compound; space group; system; method; remark; volume per atom [Å3/atom]; measured
cubic inverse perovskite Ca3GeO; -; -; SG4; -; 20.6; volume = 21.14 Å³/atom (diffraction)
In4N2PAs; Pmm2; -; MACE-MPA-0 (machine-learned potential); -; 21.1; -
HfCoNiSi3; R3m; at 2 GPa; r²SCAN-L; -; 14.3; -
antifluorite Na2O; -; -; GGA-PBEsol; -; 14.1; volume = 14.25 Å³/atom (diffraction)
Ru2Cu2Zn3Cd; Fmmm; -; GGA-PBEsol; -; 13.5; -
Mg2ScTaO6; R3; -; MACE-MPA-0 (machine-learned potential); -; 11.3; -
chalcopyrite ZnSiP2; -; at 2.5 GPa; MACE-MPA-0 (machine-learned potential); -; 19.1; -
NbNiPt; C2/c; +1.5% biaxial strain in the (001) plane; r²SCAN; -; 14.7; -
ScAgPdIn; F-43m; -; r²SCAN+rVV10; -; 18.0; -
MnPbO3; R-3; -; GGA-PBEsol; -; 15.0; -
NaGaS2; P-3m1; -; vdW-DF-C09; -; 18.8; -
YCdGa; P63mc; at 4 GPa; r²SCAN+SOC; -; 21.3; -
ordered Cd0.8Hg0.2S; I-4m2; -; optB88-vdW; -; 26.0; -
VPtGa; P63/mmc; -; MS0; "not the ground state; doubtful"; 14.1; -
Au2AgCu; Immm; -; BEEF-vdW; -; 17.1; -
MgNbSb; P4/nmm; -; rev-vdW-DF2; -; 21.4; -
MgAg2SnS4; P-42m; -; r²SCAN+D3(BJ)-ATM; -; 23.5; -
Mo4Rh; R-3m; -; optB86b-vdW; -; 15.3; -
PtPd2; Cmcm; -; r²SCAN; -; 15.0; -
Sr4SnTe5; R-3m; -; HSE06; -; 36.6; -
AlP; P42/mnm; +1.5% biaxial strain in the (100) plane; PET-OMat-S+D3(BJ) (machine-learned potential); -; 21.0; -
BTaO4; F-43m; -; HSEsol; -; 18.0; BTaO4 (I41/amd): volume = 8.82 Å³/atom (diffraction)
PbSiGe2; C2/m; -; LDA; -; 24.5; -
BeZn3S2Se2; Amm2; -; LDA; -; 18.7; -